Computed values

Q: What does PBE0@PBE give for Sr2MgWO6 (I4/m) (-3.6% biaxial strain in the (001) plane)?
A: The calculated E_g^dir is 5.716 eV.
Measurements on unstrained Sr2MgWO6 (I4/m) find an optical gap of 3.6 eV (onset of absorption, approximate).

Task: estimate the HSE06@PBE result for GeO2 (Pccn).
Answer: calculated E_g^dir 5.199 eV
In experiments on GeO2 (rutile, P42/mnm), the optical gap is 5.35 eV (direct-allowed transition).

Q: What does GW (G0W0@LDA) give for lonsdaleite elemental silicon ((0001) plane strained biaxially by +3%)?
A: The calculated E_g^dir is 1.049 eV.
Experimentally, unstrained Si (Fd-3m) has a smallest direct gap of 3.4 eV (300 K).

Q: What does GW (G0W0@PBE) give for galena (PbS) (Fm-3m) (+0.75% uniaxial strain along [001])?
A: The calculated E_g^dir is 0.648 eV.
When unstrained PbS (rocksalt, Fm-3m) is measured, the smallest direct gap is 0.41 eV (300 K, direct).

Q: What does HSE give for Al₂AsBi (R3m, no. 160)?
A: The calculated E_g^dir is 0.395 eV.

Q: What does HSE06@PBE give for Mg₄ZrSnO₈ (P2/m, no. 10)?
A: The calculated E_g^dir is 5.333 eV.

Q: What does HSEsol give for cubic spinel cadmium indium oxide?
A: The calculated E_g^dir is 2.319 eV.

Q: What does GGA-PBE give for a sheet of indium(II) sulfide?
A: The calculated E_g^dir is 2.089 eV.

Task: estimate the PBE+D3(BJ) result for ordered GaSe₀.₅S₀.₅ (P3̄m1, no. 164).
Answer: calculated E_g^dir 1.204 eV

Q: What does r²SCAN give for B₃N₂P (Imm2, no. 44)?
A: The calculated E_g^dir is 0.969 eV.

Q: What does HSE06@PBE give for GaAl₅P₅N (Cm, no. 8)?
A: The calculated E_g^dir is 1.605 eV.

Q: What does GGA-PBE give for LaYAl2O6 (P4/mmm)?
A: The calculated E_g^dir is 3.481 eV.

Q: What does PBE0 give for MoWSe4 (P-6m2)?
A: The calculated E_g^dir is 2.397 eV.
As measured, MoWSe4 (alloy, P63/mmc) has a smallest direct gap of 1.6 eV (80 K, reflectance).

Q: What does r²SCAN give for Hf₂SiN₄ (Imma, no. 74)?
A: The calculated E_g^dir is 1.808 eV.

Q: What does HSE06@PBE give for ordered GaTe₀.₅Se₀.₅ (P6̄m2, no. 187)?
A: The calculated E_g^dir is 0.681 eV.
Measurements on GaTe0.5Se0.5 (alloy, monoclinic, C2/m) find a band gap of 1.8 eV (nanostructure, photoluminescence).

Task: estimate the GGA-PBEsol result for Ba3Zr2HfO9 (P4/mmm).
Answer: calculated E_g^dir 3.407 eV

Task: estimate the GW (G0W0@PBE) result for K₂HF (P4/mmm, no. 123).
Answer: calculated E_g^dir 7.207 eV

Task: estimate the HSE06@PBE result for Ca₆CN₂Te (P4/mmm, no. 123).
Answer: calculated E_g^dir 1.095 eV

Task: estimate the GW (G0W0@PBE) result for Al4As3Sb (Pmm2) (-2.4% biaxial strain in the (100) plane).
Answer: calculated E_g^dir 1.435 eV

Q: What does HSE give for Sr2TiSnO6 (P4/mmm)?
A: The calculated E_g^dir is 4.631 eV.

Q: What does GGA-PBE give for PbCdF₄ (P4/mmm, no. 123) (+3% uniaxial strain parallel to [110])?
A: The calculated E_g^dir is 3.463 eV.

Q: What does HSE give for MgZnSe2 (P3m1) (+1.6% biaxial strain in the (0001) plane)?
A: The calculated E_g^dir is 2.471 eV.

Q: What does HSE06@PBE give for carbon (Fd3̄m, no. 227) ((001) plane strained biaxially by -1%)?
A: The calculated E_g^dir is 6.878 eV.
Experimentally, unstrained C (diamond, Fd-3m) has a smallest direct gap of 7.3 eV (298 K).

Task: estimate the HSE06@PBE result for SnGe₂Si₃N₈ (C2, no. 5) ((001) plane strained biaxially by -2.4%).
Answer: calculated E_g^dir 3.913 eV